Simulation summary

We ran G0W0 with spin-orbit coupling on CdGa<sub>4</sub>Sb<sub>4</sub>Se (space group R3m, No. 160) and found that its calculated band gap is 0.5 eV.
We ran r²SCAN on Pd<sub>4</sub>Ag (space group R-3m, No. 166) and found that its calculated band gap is 0.0 eV.
When PbLa2Br2 (space group P-3m1) is calculated with r²SCAN+rVV10, the calculated band gap is 0.4 eV.
We ran an optimally tuned hybrid with spin-orbit coupling on Bi<sub>2</sub>Mg<sub>4</sub>O<sub>9</sub> (space group P-3c1, No. 165) and found that its calculated band gap is 3.7 eV.
When LiTiO(AsO<sub>4</sub>) (space group Pnma, No. 62) is calculated with HSE06, the calculated band gap is 5.2 eV.
When Ba6Tb2Al4O15 (space group P2/c) is calculated with r²SCAN (remark: 4f levels left out), the calculated band gap is 4.6 eV.
When Li<sub>2</sub>MgGeO<sub>4</sub> (space group Pmn2<sub>1</sub>, No. 31) is calculated with r²SCAN, the calculated band gap is 4.6 eV. In experiments on it, the band gap is 5.47 eV (orthorhombic Pmn2_1, powder, 300 K, diffuse reflectance spectroscopy).
When PbCd3Zn8Te12 (space group P1) is calculated with HSEsol, the calculated band gap is 1.3 eV.
We ran r²SCAN+rVV10 on Cd<sub>8</sub>Zn<sub>23</sub>MnTe<sub>32</sub> (space group P-42m, No. 111) and found that its calculated band gap is 1.5 eV.
When Bi2FeO6 (space group P42/mnm) is calculated with r²SCAN, the calculated band gap is 0.0 eV.
When Bi<sub>4</sub>SiTe<sub>7</sub> (space group P-3m1, No. 164) is calculated with HSE06, the calculated band gap is 0.9 eV.
We ran G0W0 with spin-orbit coupling on Rb<sub>3</sub>TlAu<sub>6</sub>Se<sub>5</sub> (space group P31m, No. 157) and found that its calculated band gap is 3.2 eV.
When LaSiO<sub>3</sub>F (space group P-62c, No. 190) is calculated with HSE06, the calculated band gap is 7.3 eV.
When alpha-NaFeO2-type SrHfN<sub>2</sub> is calculated with r²SCANh, the calculated band gap is 1.2 eV.
We ran r²SCAN on Ce2Ni5Cu5 (space group Pmmm) and found that its calculated band gap is 0.0 eV.
We ran HSE06 on HgZrS<sub>2</sub> (space group P-1, No. 2) and found that its calculated band gap is 0.0 eV.